Simulation summary

rhombohedral Al<sub>6</sub>Ir<sub>3</sub>Ni<sub>4</sub>Ta<sub>2</sub> (R3m, rhombohedral) by r2SCAN meta-GGA → magnetization M 0.00 μB/atom
rhombohedral Co<sub>4</sub>Ta<sub>3</sub>Zn (R-3m, rhombohedral) by r2SCAN meta-GGA → shear modulus of elasticity 92 GPa, elastic modulus 241 GPa
tetragonal Ge<sub>3</sub>Ta<sub>5</sub>(001) (I4/mcm, tetragonal) by r2SCAN meta-GGA → surface energy per unit area 2.04 J m-2
monoclinic Cs<sub>2</sub>Cu<sub>2</sub>S<sub>2</sub>Se<sub>2</sub>Sn (C2/c, monoclinic) by r2SCAN+rVV10 → E<sub>form</sub> -0.81 eV atom⁻¹
LaCu2O4 (C2/c) by r2SCAN+U (remark: the magnetic order is undecided) → maximum local moment m<sub>max</sub> 0.63 μB, saturation magnetisation μ_0M_s 0.14 T, energy of the lowest non-ferromagnetic order relative to the ferromagnetic state 1 meV per magnetic atom
Sc3Ge6SbTe12 (P-1), (010) surface by r2SCAN+rVV10 → surface energy per unit area 0.35 J m-2
trigonal C<sub>28</sub>O<sub>6</sub>Sr<sub>9</sub> (P312, trigonal) by r2SCAN+rVV10 → volume per atom 12.0 Å³ per atom
rhombohedral IGZO (ZnInGaO<sub>4</sub>) (R3m, rhombohedral) by HISS → HISS-predicted energy gap 3.98 eV, calculated E<sub>g</sub>^dir − E<sub>g</sub> (HISS) 0.00 eV; vs experimental value: ZnInGaO4 (R-3m): band gap = 3.27 eV (powder, optical gap)
orthorhombic AsRhSe (Pca2<sub>1</sub>, orthorhombic) by HSE06 hybrid DFT → calculated bandgap 1.49 eV
WMo2GaSi5 (P1) by r2SCAN meta-GGA → bulk modulus B<sub>0</sub> 217 GPa
triclinic Cd<sub>8</sub>K<sub>16</sub>Te<sub>15</sub> (P1, triclinic), neutral V<sub>Cd</sub>, Cd-rich growth conditions by r2SCAN+rVV10 → ΔE<sub>f</sub> 0.49 eV
BeV2O4 (P21/c), (011) surface by r2SCAN+U → surface energy per unit area 1.71 J m-2
orthorhombic FeSbTi(100) (Pnma, orthorhombic) by r2SCAN meta-GGA → work function φ 3.23 eV
rhombohedral C<sub>51</sub>O (R3, rhombohedral) by HSE06 hybrid DFT → mass density 3.57 g/cm3, formation energy with respect to competing phases 217 meV atom⁻¹
tetragonal Mg<sub>3</sub>O<sub>6</sub>W (I4/mmm, tetragonal) by r2SCAN+rVV10 → mass density 5.60 g/cm3, formation energy with respect to competing phases 200 meV atom⁻¹, cohesive energy E<sub>c</sub> 5.72 eV atom⁻¹
KSc22C17 (P-1) by r2SCAN meta-GGA → magnetization M 0.00 μB/atom
hexagonal C<sub>4</sub>CsIn (P6/mmm, hexagonal) by r2SCAN meta-GGA → E<sub>form</sub> -0.12 eV atom⁻¹
NaLaMgWO6 (P21) by r2SCAN+U → mass density 6.44 g/cm3, formation energy with respect to competing phases -27 meV atom⁻¹
cubic FNa<sub>3</sub>Se(110) (Pm-3m, cubic) by r2SCAN meta-GGA (remark: may be polar) → surface energy per unit area 1.21 J m-2
rhombohedral Br<sub>6</sub>NaRb<sub>3</sub>Ru (R-3c, rhombohedral) by r2SCAN+rVV10 → volume per atom 31.0 Å³ per atom
triclinic CaO<sub>12</sub>Pb<sub>2</sub>SnTlV<sub>3</sub> (P-1, triclinic) by HSE06 hybrid DFT → calculated bandgap 3.20 eV
tetragonal Sc<sub>5</sub>Se<sub>4</sub>Si (I4/m, tetragonal) by r2SCAN+rVV10 → E<sub>form</sub> -1.69 eV atom⁻¹
trigonal Cu<sub>2</sub>SSe(01-11) (P3m1, trigonal) by r2SCAN meta-GGA → surface energy per unit area 0.30 J m-2
Zr24Sn7PoO64 (P-43m) by r2SCAN meta-GGA → mass density 6.51 g/cm3, formation energy with respect to competing phases 56 meV atom⁻¹, cohesive energy E<sub>c</sub> 6.75 eV atom⁻¹